Simulation summary

1. BaGdO2 (R-3m), (11-20) surface, 7.1 Å film: HSE06 hybrid DFT work function φ 2.46 eV
2. tetragonal intermetallic Mg₂TaPt₃ (P4/mmm), (110) face, 8.1 Å thick film: r2SCAN meta-GGA work function φ 4.47 eV
3. hexagonal AuTa₄SiC₂ (P6̄m2), (112̄0) face, 7.9 Å thick film: HSE06 hybrid DFT work function φ 4.14 eV
4. intermetallic CaPdBi, (100) film, approximately 11 Å thick, indexed in the unit cell of the ordered structure: DFT-LDA work function φ 3.82 eV
5. tetragonal intermetallic Ta₂Co₂Al (P4/mbm), (100) face, 13.6 Å thick film: r2SCAN meta-GGA work function φ 4.18 eV
6. trigonal intermetallic NbV₅ (P3̄m1), (101̄0) face, 11.1 Å thick film: r2SCAN meta-GGA work function φ 3.85 eV
7. cubic PdSe₂ (palladium diselenide) (Pa3̄), (010) face, 15.0 Å thick film: optB88-vdW work function φ 5.03 eV [experimental value: PdSe2 (puckered pentagonal layered, Pbca): work function = 4.88 eV (film, 20 layers, Kelvin probe force microscopy)]
8. NbWMo4 (Cmm2), (100) surface, 7.9 Å film: r2SCAN meta-GGA work function φ 3.94 eV
9. tetragonal Zr₂HfCN₂ (I4/mmm), (110) face, 9.1 Å thick film: DFT-LDA work function φ 2.89 eV
10. tetragonal uranium copper arsenide (U₂Cu₄As₅) (I4/mmm), (101) face, 3.9 Å thick film: PBEsol+SOC (remark: doubtful) work function φ 4.71 eV
11. ZrTi2Se6, sheet: AM05 (remark: doubtful) work function φ 5.36 eV
12. orthorhombic intermetallic ScPd (Cmcm), (110) face, 9.4 Å thick film: GGA-PBEsol work function φ 2.82 eV
13. Cu3Au-type Cu₃Pt, (111) face, 6.4 Å thick film: DFT-LDA (remark: doubtful) work function φ 5.40 eV
14. tetragonal intermetallic Hf₄RhCu (P4/mmm), (101) face, 12.2 Å thick film: r2SCAN meta-GGA work function φ 3.18 eV
15. tetragonal intermetallic Pt₈Pd (I4/mmm), (110) face, 5.9 Å thick film: r²SCAN+SOC work function φ 5.63 eV
16. Ba2Sr6Au (Fm-3m), (111) surface, 14.1 Å film: r2SCAN meta-GGA work function φ 2.57 eV
17. FeCu8 (I4/mmm), (100) surface, 7.6 Å film: GGA-PBEsol (remark: not the ground state) work function φ 4.61 eV
18. hexagonal intermetallic LaIrZn (P6̄m2), (112̄0) face, 10.8 Å thick film: r2SCAN meta-GGA work function φ 3.33 eV
19. trigonal intermetallic CoAl₃ (P3̄m1), (101̄0) face, 14.6 Å thick film: GGA-PBEsol work function φ 3.97 eV
20. hexagonal InBi (indium monobismuthide) (P6̄m2), (112̄0) face, 5.1 Å thick film: AM05 work function φ 3.44 eV
21. trigonal intermetallic Co₂NiCu₃ (P3m1), (112̄0) face, 3.7 Å thick film: HSE06 hybrid DFT work function φ 4.13 eV
22. triclinic palladium gallium telluride (Pd₈GaTe₂) (P1̄), (100) face, 8.1 Å thick film: r²SCAN+SOC (remark: doubtful: the cells may differ in a second way, such as a distortion that only some of them made, so their differences needn't come from the stated change) work function φ 4.74 eV
23. Fe3Ir8, (100) film, about 8 Å thick ({510} on the underlying cubic axes): HSE06 hybrid DFT (remark: doubtful) work function φ 4.94 eV
24. YHf2N3 (P-3m1), (11-20) surface, 8.1 Å film: HSE06 hybrid DFT work function φ 2.92 eV